Calculated properties

AgCuGeTe4Zn (I-4), (001) biaxial strain, ε = +0.75% by r²SCAN (remark: without LO-TO splitting) -> ω_max(Γ) 216 cm^-1
Bi2GaInO8 (P-1) by PBEsol -> formation enthalpy -1.22 eV atom⁻¹
InN4Sc3 (Cmmm), (001) biaxial strain, ε = +4.5% by LDA -> volume per atom 12.1 Å³/atom
AlAs (P42/mnm), uniaxial [110] strain of -1.2% by LDA -> calculated minimum direct energy gap 1.352 eV [lab value: unstrained AlAs (F-43m): smallest direct gap 3.0 eV (300 K)]
InSSiTe2 (C2) by SevenNet-l3i5+D3(BJ) (machine-learned potential) -> bulk modulus 25 GPa
GeMn2 (P63/mmc) by r2SCAN+rVV10 -> calculated band gap Eg 0.00 eV
ZrPdSi (F-43m) by PBEsol -> mass per unit volume 6.820 g/cc, nearest-neighbor distance averaged over all atoms 2.613 Å, lattice parameter along the a axis 6.035 Å, average nearest-neighbor distance at the 4-coordinate Si site 2.613 Å
As3PSr6 (Cm) by HSE06 (remark: doubtful: it relaxed to a cell whose proportions differ from the given one's by over 8%) -> calculated band gap Eg 1.82 eV
C5GeSi5Sn (P3m1) by PET-MAD-S 1.6 (machine-learned potential) -> lowest q = 0 optical phonon frequency ν_opt (minus sign if imaginary) 80.13 cm^-1
SSc4 (R-3m) by HISS -> lowest q = 0 optical phonon frequency ν_opt (minus sign if imaginary) 81.41 cm^-1
Be2MgS4Zn (P-42m) by PET-OMat-S (machine-learned potential) -> C44 44.95 GPa, largest normal-mode wavenumber at the simulation cell's Brillouin-zone center 546.1 cm^-1, Poisson's ratio (Hill) 0.285, polycrystalline longitudinal elastic wave velocity vl 6.722 km s⁻¹, polycrystalline transverse sound velocity 3.683 km s⁻¹, Debye characteristic temperature from elastic data 467.9 K
AgCuIn2Te4 (I-42m), (001) biaxial strain, ε = +2% by r²SCAN (remark: without LO-TO splitting) -> ω_max(Γ) 168 cm^-1
AgIn2LiSe4 (I-4) by r²SCAN -> mass per unit volume 5.038 g/cc, nearest-neighbor distance averaged over all atoms 2.583 Å, lattice parameter along the a axis 6.079 Å, length of lattice vector c 11.78 Å, average nearest-neighbor distance at the 4-coordinate Ag site 2.657 Å
Ga5InPSb5 (Pmm2) by LDA -> volume per atom 27.3 Å³/atom
Fe2SiTi (Fm-3m) by HSE06 -> calculated band gap Eg 1.93 eV [lab value: Fe2SiTi (full Heusler L2_1, Fm-3m): band gap 0.4 eV (film, 300 K, optical absorption)]
HfRh2Zn (P4/mmm) by LDA (remark: without LO-TO splitting) -> ω_max(Γ) 239 cm^-1
Au2PSe4 (I-42m) by MS1 (remark: doubtful: it includes the strain energy of another functional's geometry) -> formation enthalpy 0.07 eV atom⁻¹
GaHf4P (I422) by PBEsol -> lowest q = 0 optical phonon frequency ν_opt (minus sign if imaginary) 103.1 cm^-1, phonon contribution to the basal-plane electrical resistivity at 300 K 37.77 μΩ cm, phonon-induced electrical resistivity in the c direction at 300 K 16.89 μΩ cm, EPC constant λ 0.273, electron mean free path λ (300 K) 7.874 nm
NbTi2SiC4 (P3m1) by PBEsol -> volume per atom 12.4 Å³/atom
AlInPd2 (Fm-3m) by PBEsol (remark: without LO-TO splitting) -> ω_max(Γ) 215 cm^-1
Rb2CdZnF6 (Fm-3m) by PBEsol -> lowest q = 0 optical phonon frequency ν_opt (minus sign if imaginary) 51.02 cm^-1, average electronic part of the relative permittivity 2.512, mean long-wavelength refractive index 1.585, refractive index difference ne − no 0.000
CN2Ta2V (Pm) by PBEsol (remark: without LO-TO splitting) -> ω_max(Γ) 747 cm^-1
cubic perovskite BaNbO3 by BEEF-vdW -> volume per atom 14.1 Å³/atom [lab value: volume 13.18 Å³/atom (diffraction)]
Cl6Cs2FeNa double perovskite (Fm-3m), shear strain of +0.75% between the [001] and [110] directions by PBEsol (remark: without LO-TO splitting) -> ω_max(Γ) 285 cm^-1 [lab value: unstrained Cl6Cs2FeNa (Fm-3m): highest zone-centre phonon 299.7 cm⁻¹ (single crystal, 110 K, polarised Raman scattering)]